First-principles data

1. GaAlSe3 [R32]: DFT-PBE formation energy per atom -0.58 eV/atom
2. HfSO5 [Pnma]: SevenNet-0 (machine-learned potential) formation energy per atom -2.34 eV/atom
3. ScBN2 [R3m]: DFT (LDA) average volume per atom 9.6 Å³ per atom
4. TaNb2WC4 [R3m]: PET-OMAD-S (machine-learned potential) bulk modulus K 300 GPa
5. magnesium selenide (MgSe) [P6_3mc], same cell size and shape as MgS: DFT-PBE electron band mass 0.21 mₑ
6. InGaSSe [Pm], +1.5% uniaxial strain along [100]: r2SCAN+D4 electron band mass 0.14 mₑ
7. In3AlP2As2 [Pmm2]: DFT-PBEsol (remark: without LO-TO splitting) top zone-centre optical mode 379 cm-1
8. zinc-blende gallium(III) antimonide: PBEsol+D3 Poisson's ratio νH in the Hill approximation 0.262, empirical Vickers hardness estimate 4.778 GPa, polycrystalline longitudinal elastic wave velocity vl 4.160 km s⁻¹, vt (polycrystal) 2.364 km s⁻¹, Debye temperature (elastic) 257.4 K [expt.: Poisson's ratio 0.248 (isotropic average of measured elastic constants), Knoop hardness 450 kgf/mm², or 4.41 GPa (300 K), longitudinal speed of sound 4.3 km/s, transverse speed of sound 2.52 km/s, Debye temperature 266 K (zincblende, 300 K)]